DFT results

Task: estimate the DFT-PBEsol result for Ti<sub>3</sub>NbC<sub>3</sub> [No. 63] (remark: without LO-TO splitting).
Answer: top optical phonon 678 cm-1

Task: estimate the HSE12 result for HNiTe<sub>2</sub> [No. 31].
Answer: theoretical band gap 0.00 eV

Task: estimate the DFT (r2SCAN) result for TlSe-type In<sub>0.5</sub>Ga<sub>0.5</sub>Se.
Answer: volume 26.1 Å³/atom

Task: estimate the HSEsol result for Ag<sub>3</sub>SbO<sub>4</sub> [No. 15].
Answer: theoretical smallest direct gap 0.974 eV

Task: estimate the rev-vdW-DF2 result for Bi<sub>3</sub>Se<sub>4</sub> [No. 166].
Answer: volume 29.1 Å³/atom
Experimentally, it has a volume of 29.67 Å³/atom (diffraction).

Q: What does HLE16 give for Kr [No. 225]?
A: The median energy of the optical transitions is 15.21 eV.

Q: What does DFT (r2SCAN) give for Ag<sub>2</sub>S<sub>3</sub> [No. 71]?
A: The energy of formation is 0.25 eV/atom.

Q: What does GW (G0W0@r2SCAN) give for Sr2AgO2I [R-3m]?
A: The theoretical smallest direct gap is 4.274 eV.

Q: What does DFT (r2SCAN) give for Y<sub>2</sub>CoNi<sub>4</sub>Si<sub>3</sub> [No. 115]?
A: The density of states within about 0.2 eV of the Fermi level is 0.626 states/eV per atom, the spin polarisation near the Fermi level is -10.75 % and the largest spin moment on one atom is 1.933 μB.

Q: What does SevenNet-0 (machine-learned potential) give for ordered Ti<sub>3</sub>Al<sub>0.5</sub>Ga<sub>0.5</sub>N [No. 38]?
A: The lowest optical phonon at the zone centre (negative if imaginary) is 110.8 cm⁻¹.

Q: What does PET-MAD-S 1.6 (machine-learned potential) give for In<sub>6</sub>AlAsP<sub>2</sub>Sb<sub>4</sub> [No. 8]?
A: The lowest optical phonon at the zone centre (negative if imaginary) is 35.83 cm⁻¹.

Task: estimate the DFT-PBEsol result for Rb4KI5 [Immm] (remark: without LO-TO splitting).
Answer: top optical phonon 107 cm-1

Task: estimate the DFT-PBEsol result for Sc<sub>2</sub>FeCo<sub>3</sub> [No. 166] (+0.8% biaxial strain in the (0001) plane).
Answer: theoretical band gap 0.00 eV

Q: What does MACE-MPA-0 (machine-learned potential) give for Fe<sub>7</sub>InCN [No. 216]?
A: The volume is 11.2 Å³/atom.

Task: estimate the MACE-MPA-0 (machine-learned potential) result for ordered Sc<sub>2</sub>Ni<sub>3</sub>Si<sub>0.5</sub>Ge<sub>0.5</sub> [No. 164] (+1.6% uniaxial strain along [11-20]).
Answer: volume 14.2 Å³/atom

Q: What does DFT-PBEsol give for ordered PbSnMg<sub>0.5</sub>Cd<sub>0.5</sub>S<sub>3</sub> [No. 5]?
A: The energy of formation is -0.64 eV/atom.

Q: What does HSE06+D3 give for HgI [No. 139] (at 1 GPa)?
A: The change in volume is -7.274 %.

Q: What does DFT-PBEsol give for ordered Ca<sub>3</sub>Mo<sub>0.5</sub>W<sub>1.5</sub>O<sub>9</sub> [No. 146]?
A: The volume is 13.9 Å³/atom.

Task: estimate the DFT-PBEsol result for Fe<sub>5</sub>Al<sub>2</sub>C<sub>3</sub> [No. 166].
Answer: density of states within about 0.2 eV of the Fermi level 0.750 states/eV per atom, spin polarisation near the Fermi level -19.56 % and largest spin moment on one atom 1.463 μB

Task: estimate the MS-B86bl result for Pd3Pb4 [C2/m] (remark: doubtful: it includes the strain energy of another functional's geometry).
Answer: energy of formation -0.24 eV/atom

Task: estimate the DFT (r2SCAN) result for K<sub>2</sub>TiPoO<sub>6</sub> [No. 225].
Answer: energy of formation -1.92 eV/atom

Q: What does DFT-PBEsol give for MgSiO<sub>3</sub> post-perovskite (-2% biaxial strain in the (001) plane)?
A: The reflectance at 589 nm is 8.968 %, the refractive index at 589 nm is 1.855, the extinction coefficient at 589 nm is 0.000, the refractive index at 193 nm is 2.099 and the extinction coefficient at 193 nm is 0.109.
In the lab, unstrained MgSiO3 (enstatite) shows a refractive index of 1.66 (at 589 nm, single listed value).

Q: What does optB88-vdW give for InGaNSb [No. 156]?
A: The density of states within about 0.2 eV of the Fermi level is 0.286 states/eV per atom.

Q: What does r2SCAN+D3(BJ) give for WTiS<sub>2</sub>Se<sub>2</sub> [No. 187] (+1.2% biaxial strain in the (0001) plane)?
A: The theoretical band gap is 0.00 eV.

Task: estimate the DFT (r2SCAN) result for Ta<sub>2</sub>IrGe<sub>2</sub> [No. 127].
Answer: theoretical band gap 0.00 eV

Task: estimate the PET-OMAD-S (machine-learned potential) result for Cu<sub>2</sub>GeS<sub>3</sub> [No. 44].
Answer: volume 17.9 Å³/atom

Q: What does DFT (r2SCAN) give for MoCo [Pm-3m] (on the lattice of TiCo) (remark: doubtful)?
A: The shear modulus (Hill average) is 48.44 GPa, the Young's modulus (Hill average) is 136.4 GPa and the Poisson's ratio (Hill average) is 0.408.

Task: estimate the DFT-PBEsol result for LaCr<sub>4</sub>Se<sub>8</sub> [No. 166] (spins alternating (10-10) planes).
Answer: net moment 0.00 μB/atom

Task: estimate the PET-OMAD-S (machine-learned potential) result for Al<sub>6</sub>GaP<sub>4</sub>As<sub>3</sub> [No. 160].
Answer: lowest optical phonon at the zone centre (negative if imaginary) 41.25 cm⁻¹

Q: What does DFT-PBEsol give for Ti<sub>2</sub>IrRh<sub>5</sub> [No. 139]?
A: The density of states within about 0.2 eV of the Fermi level is 0.903 states/eV per atom.

Q: What does hybrid DFT (HSE06) give for Sc<sub>2</sub>Rh<sub>4</sub>PbAl [No. 123]?
A: The energy of formation is -1.09 eV/atom.

Task: estimate the DFT-PBEsol result for Hf<sub>4</sub>N [No. 64] (at 2.5 GPa).
Answer: density of states within about 0.2 eV of the Fermi level 0.614 states/eV per atom